PET-OMAD-S (machine-learned potential) predicts that monoclinic ScYAlN3 (#9) has a G_VRH of 51.50 GPa, a Young's modulus E in the Hill approximation of 138.2 GPa and a Γ-point frequency of the computational cell's topmost phonon branch of 699.6 cm^-1.

PET-OMAD-S (machine-learned potential) predicts that Hf6C5N (C2/m) has a G_VRH of 168.9 GPa, a Young's modulus E in the Hill approximation of 409.2 GPa and a ν (Hill average) of 0.211.

SevenNet-l3i5 (machine-learned potential) gives Fe3Rh3Si2Ge (P-6) a G_VRH of 40.07 GPa, a Young's modulus E in the Hill approximation of 110.6 GPa, a Γ-point frequency of the computational cell's topmost phonon branch of 399.9 cm^-1, a ν (Hill average) of 0.380, a vL (polycrystal) of 5.058 km s⁻¹ and a transverse sound velocity vt of the polycrystalline aggregate of 2.227 km s⁻¹.

DFT (PBE) predicts that cubic Y4NiPt3Sb4 (#215) has a G_VRH of 49.07 GPa, a Young's modulus E in the Hill approximation of 125.8 GPa, a Γ-point frequency of the computational cell's topmost phonon branch of 199.4 cm^-1, an enthalpy of mixing ΔH_mix from the F-43m end members YNiSb and YPtSb of 8.176 meV per atom, a ν (Hill average) of 0.281 and a vL (polycrystal) of 4.295 km s⁻¹.

DFT (LDA) predicts that ZrSnS2Se2 (P2/m) has a G_VRH of 20.74 GPa, a Young's modulus E in the Hill approximation of 53.23 GPa and a ν (Hill average) of 0.283.

MACE-MPA-0+D3(BJ) (machine-learned potential) predicts that monoclinic ZnZrO3 (#12) has a G_VRH of 58.66 GPa and a Young's modulus E in the Hill approximation of 152.8 GPa.

DFT (PBE) gives GaP a G_VRH of 52.04 GPa, a Young's modulus E in the Hill approximation of 127.6 GPa, an elastic stiffness coefficient c11 of 127.9 GPa, an elastic stiffness coefficient c12 of 52.68 GPa, an elastic stiffness coefficient c44 of 64.69 GPa and a Γ-point frequency of the computational cell's topmost phonon branch of 348.4 cm^-1. When it is measured, the shear modulus is 56.5 GPa, the Young's modulus is 140 GPa, the C11 is 141.2 GPa (cubic ZnS structure), the C12 is 62.03 GPa and the C44 is 70.5 GPa (cubic, single crystal).

PET-OMAD-S (machine-learned potential) gives trigonal Al2NP (#156) a G_VRH of 45.01 GPa, a Young's modulus E in the Hill approximation of 118.8 GPa, an elastic stiffness coefficient c11 of 166.2 GPa, an elastic stiffness coefficient c12 of 75.66 GPa, an elastic stiffness coefficient c13 of 64.65 GPa and an elastic stiffness coefficient c33 of 263.1 GPa.

PET-OMat-S (machine-learned potential) gives cubic ordered AlAs0.75P0.25 (#215) a G_VRH of 41.23 GPa, a Young's modulus E in the Hill approximation of 103.6 GPa, an elastic stiffness coefficient c11 of 108.5 GPa, an elastic stiffness coefficient c12 of 51.86 GPa, an elastic stiffness coefficient c44 of 53.02 GPa and a Γ-point frequency of the computational cell's topmost phonon branch of 385.6 cm^-1.

DFT (PBEsol) predicts that monoclinic Rb4PdPtC4 (#12) has a G_VRH of 16.32 GPa, a Young's modulus E in the Hill approximation of 42.77 GPa, a Γ-point frequency of the computational cell's topmost phonon branch of 1819 cm^-1, an enthalpy of mixing ΔH_mix from the P-3m1 end members Rb2PdC2 and Rb2PtC2 of 0.248 meV per atom, a ν (Hill average) of 0.310 and a vL (polycrystal) of 3.649 km s⁻¹.

PET-OMat-S (machine-learned potential) gives NaCl a G_VRH of 14.73 GPa, a Young's modulus E in the Hill approximation of 36.57 GPa, an elastic stiffness coefficient c11 of 46.78 GPa, an elastic stiffness coefficient c12 of 11.91 GPa, an elastic stiffness coefficient c44 of 13.16 GPa and a ν (Hill average) of 0.241. As measured, NaCl (Fm-3m) has a shear modulus of 15 GPa (cubic, polycrystal, 293 K), a Young's modulus of 40 GPa (polycrystal, hot forged), a C11 of 49.47 GPa (cubic, single crystal, 298 K), a C12 of 13 GPa (rock-salt, 298 K), a C44 of 12.6 GPa (rocksalt, single crystal, adiabatic) and a Poisson's ratio of 0.26 (rocksalt).

CHGNet 0.3.0 (machine-learned potential) predicts that rhombohedral Ca6CoNiTi2O12 (#155) has a G_VRH of 47.24 GPa, a Young's modulus E in the Hill approximation of 123.1 GPa, a Γ-point frequency of the computational cell's topmost phonon branch of 605.3 cm^-1, an enthalpy of mixing ΔH_mix from the R-3c end members Ca3NiTiO6 and Ca3CoTiO6 of -0.242 meV per atom, a ν (Hill average) of 0.303 and a vL (polycrystal) of 6.487 km s⁻¹.

SevenNet-l3i5 (machine-learned potential) predicts that KNaNb2O6 (R3) has a G_VRH of 22.28 GPa, a Young's modulus E in the Hill approximation of 62.58 GPa, a Γ-point frequency of the computational cell's topmost phonon branch of 883.2 cm^-1, an enthalpy of mixing ΔH_mix from the R3c end members NaNbO3 and KNbO3 of 11.02 meV per atom, a ν (Hill average) of 0.404 and a vL (polycrystal) of 5.699 km s⁻¹. Experiment gives K0.5Na0.5NbO3 (alloy, Amm2) a Young's modulus of 102 GPa (298 K, poled ceramic, constant field). Experiment gives KNaNb2O6 (alloy, Amm2) a shear modulus of 47.2 GPa (resonant ultrasound spectroscopy).

PET-OMat-S+D3(BJ) (machine-learned potential) gives Ge3Sn2SiN8 (Pm) a G_VRH of 51.66 GPa, a Young's modulus E in the Hill approximation of 134.2 GPa and a Γ-point frequency of the computational cell's topmost phonon branch of 895.7 cm^-1.

MACE-MPA-0 (machine-learned potential) predicts that cubic MgZnRh4O8 (#216) has a G_VRH of 40.62 GPa, a Young's modulus E in the Hill approximation of 112.4 GPa, a Γ-point frequency of the computational cell's topmost phonon branch of 542.2 cm^-1, an enthalpy of mixing ΔH_mix from the Fd-3m end members MgRh2O4 and ZnRh2O4 of 1.606 meV per atom, a ν (Hill average) of 0.383 and a vL (polycrystal) of 5.774 km s⁻¹.

MACE-MPA-0 (machine-learned potential) gives monoclinic Ge3SnSi2N8 (#5) a G_VRH of 88.43 GPa, a Young's modulus E in the Hill approximation of 228.8 GPa, a Γ-point frequency of the computational cell's topmost phonon branch of 857.0 cm^-1 and an enthalpy of mixing ΔH_mix from the C2 end members Ge3Si3N8 and Ge3Sn3N8 of 10.28 meV per atom.

PET-MAD-S 1.6 (machine-learned potential) gives rhombohedral Si9C (#160) a G_VRH of 60.82 GPa, a Young's modulus E in the Hill approximation of 151.5 GPa, an elastic stiffness coefficient c11 of 172.9 GPa, an elastic stiffness coefficient c12 of 58.39 GPa, an elastic stiffness coefficient c13 of 51.54 GPa and an elastic stiffness coefficient c33 of 228.5 GPa.

PET-MAD-S 1.6 (machine-learned potential) gives cubic Th3ScAs4 (#221) a G_VRH of 55.75 GPa, a Young's modulus E in the Hill approximation of 139.1 GPa, a Γ-point frequency of the computational cell's topmost phonon branch of 197.5 cm^-1, an enthalpy of mixing ΔH_mix from the Fm-3m end members ThAs and ScAs of 58.83 meV per atom, a ν (Hill average) of 0.248 and a vL (polycrystal) of 4.464 km s⁻¹.

PET-OMat-S (machine-learned potential) gives monoclinic Be2CdZnTe4 (#8) a G_VRH of 24.80 GPa and a Young's modulus E in the Hill approximation of 63.20 GPa.

PET-OMAD-S (machine-learned potential) predicts that Li4Cd2SnGeS8 (Pm) has a G_VRH of 15.71 GPa, a Young's modulus E in the Hill approximation of 41.60 GPa, a Γ-point frequency of the computational cell's topmost phonon branch of 403.7 cm^-1, a ν (Hill average) of 0.324, a vL (polycrystal) of 4.238 km s⁻¹ and a transverse sound velocity vt of the polycrystalline aggregate of 2.161 km s⁻¹.

SevenNet-l3i5 (machine-learned potential) predicts that rhombohedral Ag4Al3GaO8 (#166) has a G_VRH of 50.91 GPa, a Young's modulus E in the Hill approximation of 137.4 GPa, an elastic stiffness coefficient c11 of 256.6 GPa, an elastic stiffness coefficient c12 of 83.14 GPa, an elastic stiffness coefficient c13 of 74.82 GPa and an elastic stiffness coefficient c33 of 417.2 GPa.

MACE-MPA-0 (machine-learned potential) predicts that monoclinic BiSbSTe2 (#8) has a G_VRH of 7.08 GPa, a Young's modulus E in the Hill approximation of 16.89 GPa, a Γ-point frequency of the computational cell's topmost phonon branch of 222.7 cm^-1, a ν (Hill average) of 0.194, a vL (polycrystal) of 1.755 km s⁻¹ and a transverse sound velocity vt of the polycrystalline aggregate of 1.081 km s⁻¹.

DFT (PBEsol) predicts that SnSiO4 (Cmmm) has a G_VRH of 128.6 GPa and a Young's modulus E in the Hill approximation of 327.6 GPa.

DFT (PBEsol) predicts that trigonal InAlPSb (#156) has a G_VRH of 28.94 GPa, a Young's modulus E in the Hill approximation of 74.75 GPa, an elastic stiffness coefficient c11 of 102.5 GPa, an elastic stiffness coefficient c12 of 42.27 GPa, an elastic stiffness coefficient c13 of 31.11 GPa and an elastic stiffness coefficient c33 of 123.8 GPa.